Simulation summary

Task: estimate the GGA-PBE result for Cu2RbSe4Ta in Ama2.
Answer: volume 28 Å³ per atom
In the lab, Cu2RbSe4Ta (Ama2) shows a volume of 26.66 Å³/atom (diffraction).

Task: estimate the r²SCAN result for OsTa in P4/mmm.
Answer: volume 16 Å³ per atom